DFT results

NaBaCeAsO6 in F-43m by PBE0 => calculated bandgap 4.40 eV
ScInZn4O7 in P6_3/mmc, #194, biaxially strained by +1% in the (0001) plane by GGA-PBE => calculated minimum direct energy gap 1.203 eV
Zn2SSe in P-4m2, #115 by DFT-LDA => calculated bandgap 1.43 eV
V2BiTaO10 in Pm, #6, P = 6 GPa by GGA-PBE => atomic volume 13.4 Å3/atom
SnZrBa2O6 in Fm-3m, #225, +1.2% shear deformation between [001] and [110] by HSE06@PBE => calculated bandgap 6.00 eV; vs measured: unstrained BaZr0.5Sn0.5O3 (alloy, Pm-3m): band gap 4.2 eV (UV-vis diffuse reflectance at room temperature)
niobium oxide diiodide, sheet by AM05 (remark: doubtful) => calculated minimum direct energy gap 0.637 eV
β-divanadium nitride in P-31m, #162 by GGA-PBE => density of states within about 0.2 eV of the Fermi energy 0.562 states/eV per atom
VGeO4 in Cmmm, #65 by GGA-PBE => atomic volume 9.9 Å3/atom